1. Ta [Im-3m]: r²SCAN+SOC near-Fermi-level density of states (DOS, window half-width ≈ 0.2 eV) 1.312 states/eV per atom, mean Fermi velocity ⟨v_F⟩ 5.907 10⁵ m/s
2. kotulskite (palladium monotelluride), shear strain of +3.38% between the [1-100] and [0001] directions: vdW-DF2 near-Fermi-level density of states (DOS, window half-width ≈ 0.2 eV) 0.514 states/eV per atom, mean Fermi velocity ⟨v_F⟩ 5.670 10⁵ m/s
3. cadmium metastannate (CdSnO3) [Pnma, no. 62]: hybrid DFT (HSE06) theoretical direct gap E_g,dir 2.528 eV; vs measured: optical gap 3.0 eV (at an unstated temperature)
4. BaCo2Cl6 [P-31m]: DFT (r2SCAN) volume 26 Å³/atom
5. MnFe3C4 [Pmm2, no. 25]: DFT (r2SCAN) (remark: without LO-TO splitting) ω_max(Γ) 768 cm-1
6. ZnHF [Pmn21, no. 31]: CHGNet 0.3.0 (machine-learned potential) volume 11 Å³/atom
7. CaLa2O4 [Fd-3m, no. 227]: DFT (PBEsol) bulk elastic modulus 97 GPa
8. C10H2I2O2S2 [P21/c, no. 14], at a pressure of 6 GPa: rVV10 (remark: without LO-TO splitting) ω_max(Γ) 3153 cm-1
9. RuCu5 [P4/mmm]: PET-OMAD-S (machine-learned potential) lowest q = 0 optical phonon frequency ν_opt (minus sign if imaginary) 80.34 cm-1
10. Ti5Co4Pt [P4/mmm, no. 123]: DFT (PBEsol) volume 13 Å³/atom
11. AuInSb [I4mm]: rev-vdW-DF2 near-Fermi-level density of states (DOS, window half-width ≈ 0.2 eV) 0.464 states/eV per atom, mean Fermi velocity ⟨v_F⟩ 8.143 10⁵ m/s
12. Nb4MnRu [Pmmn, no. 59]: PET-OMat-S (machine-learned potential) enthalpy of formation -0.1 eV/atom
13. SnGePb4 [P-3m1, no. 164], at a pressure of 2 GPa: hybrid DFT (HSE06) theoretical band gap E_g 0.0 eV
14. Al2Ga2BP5 [R3m], R3m order with 14% unlike pairs: hybrid DFT (HSE06) volume 19 Å³/atom
15. TiZr3SiGe [P-6m2, no. 187]: DFT (r2SCAN) volume 18 Å³/atom
16. RuVCoGa [F-43m, no. 216]: DFT-LDA magnetic moment 0.2 μB per atom; vs measured: RuVCoGa (alloy, Pm-3m): saturation moment per atom 0.21 μB (5 K, VSM magnetisation isotherm up to 40 kOe)
17. Cs4KCuO2Te [P4/mmm]: hybrid DFT (HSE06) theoretical band gap E_g 2.0 eV
18. Ga2PSb [P3m1, no. 156], P3m1 configuration, 50% heteroatomic pairs: DFT (r2SCAN) lattice parameter along the a axis 4.084 angstrom, c 13.52 angstrom, density ρ 4.970 g/cc, mean nearest-neighbour distance 2.443 angstrom
19. In6Al2P3As5 [R3m]: PET-OMat-S (machine-learned potential) (remark: without LO-TO splitting) ω_max(Γ) 412 cm-1
20. monoclinic benzene (C6H6): DFT-LDA (remark: doubtful) harmonic mean of the directional hole effective masses 2.139 m_e
21. EuGe2-type barium disilicide, -1.6% [11-20] uniaxial strain: DFT (r2SCAN) volume 25 Å³/atom; vs measured: unstrained BaSi2 (P-3m1): volume 25.20 Å³/atom (diffraction)
22. WRuCo4 [F-43m, no. 216]: DFT (PBEsol) (remark: doubtful) magnetic moment 0.7 μB per atom
23. BaLi4Sb2 [R-3m, no. 166]: DFT (PBEsol) electron effective mass m* 0.37 m_e
24. SnSiO4 [Cc, no. 9], shear strain of +4.5% between the [001] and [010] directions: optB88-vdW theoretical band gap E_g 3.2 eV